Simulation summary

Q: What does rSCAN give for CuGa2AsS2 (I-4m2, no. 119) (+1% [100] uniaxial strain)?
A: The theoretical band gap Eg is 0.29 eV.

Q: What does DFT (r2SCAN) give for Li2CdSnSeSTe2 (Cm, no. 8) (remark: doubtful)?
A: The me* is 0.28 m_0.

Q: What does r2SCAN-L give for Na2SiSeO6 (R3) (+2.25% biaxial strain in the (11-20) plane)?
A: The theoretical minimum direct band gap is 2.863 eV.

Task: estimate the DFT-PBEsol result for MgCo3Al2 (P4/mmm, no. 123).
Answer: bulk modulus B 153 GPa

Task: estimate the DFT (r2SCAN) result for hexagonal close-packed elemental ruthenium (-2% [1-100] uniaxial strain).
Answer: density of states within about 0.2 eV of the Fermi energy 0.769 states/eV per atom, mean magnitude of the group velocity on the Fermi surface 6.839 10⁵ m/s and uniaxial stress (tension positive) -11.18 GPa

Q: What does rVV10 give for Hf3SeS5 (R3)?
A: The harmonic average of the effective mass of holes over crystal directions is 0.681 m_0.

Q: What does AM05 give for LiTiRuSb (F-43m, no. 216)?
A: The me* is 0.86 m_0.

Task: estimate the PET-OMat-S (machine-learned potential) result for Co4PtNi (P6/mmm, no. 191).
Answer: elastic tensor component C44 38.51 GPa, Poisson's ratio νH in the Hill approximation 0.333, longitudinal sound velocity vl (polycrystalline) 5.024 km s⁻¹, aggregate shear-wave velocity VS 2.515 km s⁻¹ and Debye temperature from elastic constants 368.0 K

Task: estimate the DFT-PBEsol result for ordered Sr2AsCl0.5Br0.5 (P2/m, no. 10) ((100) biaxial strain, ε = +1%).
Answer: strain energy 1.246 meV atom⁻¹ and average in-plane stress (σxx + σyy)/2 (tensile > 0) 0.636 GPa

Q: What does hybrid DFT (HSE06) give for NbZr4TiN6 (P4mm)?
A: The theoretical band gap Eg is 0.00 eV.

Task: estimate the WC result for YMn2Si2 (I4/mmm) (on the lattice of ScMn2Si2).
Answer: density of states within about 0.2 eV of the Fermi energy 0.499 states/eV per atom, spin polarization near the Fermi level 19.60 % and highest spin magnetic moment among all atomic sites 1.641 μB
In the lab, unstrained YMn2Si2 (I4/mmm) shows an ordered moment of 2.4 μB (for Mn, 80 K, neutron powder diffraction).

Q: What does HISS+SOC give for BeZn3Te4 (R3m, no. 160) (strained +2.25% in shear between [1-100] and [0001])?
A: The theoretical band gap Eg is 2.64 eV.

Task: estimate the WC result for MoIrAl (Imma, no. 74).
Answer: density of states within about 0.2 eV of the Fermi energy 0.704 states/eV per atom

Q: What does DFT-PBEsol give for LiTaN2 (I-42d, no. 122)?
A: The VRH shear modulus G is 43.11 GPa, the E_Hill is 109.5 GPa, the elastic tensor component C11 is 109.4 GPa, the elastic tensor component C12 is 43.54 GPa and the elastic tensor component C13 is 71.62 GPa.

Task: estimate the r2SCAN+rVV10 result for ordered PtSi0.75Ge0.25 (Pm, no. 6) (-2% [001] uniaxial strain).
Answer: cell volume per atom 15.2 Å3/atom

Task: estimate the DFT (r2SCAN) result for ordered Ba0.5Ca0.5AgSn (Imm2, no. 44).
Answer: density of states within about 0.2 eV of the Fermi energy 0.270 states/eV per atom

Task: estimate the DFT-PBEsol result for Fe2SnPb (Imm2, no. 44).
Answer: density of states within about 0.4 eV of the Fermi energy 0.858 states/eV per atom, spin polarization near the Fermi level -26.52 %, VRH shear modulus G 50.82 GPa, E_Hill 128.9 GPa, maximum zone-centre phonon frequency ω_max of the modelled cell 247.6 cm^-1 and highest spin magnetic moment among all atomic sites 2.120 μB

Task: estimate the DFT-PBEsol result for MgScCuSn (F-43m, no. 216).
Answer: softest optical mode frequency at q = 0 (negative if unstable) 82.71 cm^-1, EPC constant λ 0.344 and mean free path of electrons at 300 K 7.793 nm

Task: estimate the PET-MAD-S 1.6 (machine-learned potential) result for Pd3In (P63/mmc, no. 194).
Answer: elastic tensor component C44 36.44 GPa, Poisson's ratio νH in the Hill approximation 0.358, longitudinal sound velocity vl (polycrystalline) 4.135 km s⁻¹, aggregate shear-wave velocity VS 1.946 km s⁻¹ and Debye temperature from elastic constants 258.7 K

Task: estimate the DFT (r2SCAN) result for Sr4ZnAu (P4/mmm).
Answer: cell volume per atom 38.2 Å3/atom

Q: What does DFT (r2SCAN) give for Y2CrN (R-3m, no. 166) (remark: doubtful)?
A: The lattice parameter c is 23.81 Å.

Q: What does hybrid DFT (HSE06) give for Cs5CuSbAs (R3m)?
A: The me* is 0.21 m_0.

Task: estimate the MACE-MPA-0 (machine-learned potential) result for Pd5Sn (R32, no. 155).
Answer: E_f -0.33 eV/atom

Task: estimate the DFT-PBEsol result for indium(II) selenide (InSe) (Pnnm, no. 58) (remark: doubtful: it relaxed to a cell whose proportions differ from the given one's by over 8%).
Answer: softest optical mode frequency at q = 0 (negative if unstable) 35.87 cm^-1, Tr(κL)/3 at 300 K 2.462 W/m-K and Tr(κL)/3 at 300 K with zero isotopic mass variance 2.483 W/m-K
In experiments on InSe (R3m), the thermal conductivity is 8.5 W/(m K) (in the basal plane, 295 K, beam-offset time-domain thermoreflectance).

Task: estimate the DFT (r2SCAN) result for TiPtCuAl (F-43m, no. 216).
Answer: E_f -0.78 eV/atom

Q: What does vdW-DF2 give for MnCdZnO3 (P-3m1, no. 164) (remark: not the ground state)?
A: The theoretical band gap Eg is 0.00 eV.

Q: What does DFT-PBEsol give for TiMoZnAl (Pmmm, no. 47)?
A: The Poisson's ratio νH in the Hill approximation is 0.281, the longitudinal sound velocity vl (polycrystalline) is 6.289 km s⁻¹, the aggregate shear-wave velocity VS is 3.469 km s⁻¹ and the Debye temperature from elastic constants is 469.8 K.

Task: estimate the DFT-PBEsol result for Y2Ru3Pt (R-3m).
Answer: cell volume per atom 17.5 Å3/atom

Q: What does DFT-PBEsol give for Zr2MgIn (I4/mmm)?
A: The mean ρ0 × λ over crystal directions is 11.60 10⁻¹⁶ Ω m², the ρ0λ within the basal plane is 9.332 10⁻¹⁶ Ω m², the ρ × λ parallel to the c axis is 22.55 10⁻¹⁶ Ω m², the Poisson's ratio νH in the Hill approximation is 0.314, the longitudinal sound velocity vl (polycrystalline) is 4.671 km s⁻¹ and the aggregate shear-wave velocity VS is 2.432 km s⁻¹.

Q: What does CHGNet 0.3.0 (machine-learned potential) give for MnRh (Pm-3m, no. 221) (under biaxial strain of +2.4% in the (110) plane, other dimensions fixed)?
A: The strain energy is 10.04 meV atom⁻¹ and the average in-plane stress (σxx + σyy)/2 (tensile > 0) is 4.252 GPa.

Q: What does DFT (r2SCAN) give for ordered Hg0.8Mg0.2S (R-3m, no. 166)?
A: The E_f is -0.37 eV/atom.

Q: What does DFT-PBEsol give for Y5ScSe3S3 (Cm, no. 8)?
A: The bulk modulus B is 93 GPa.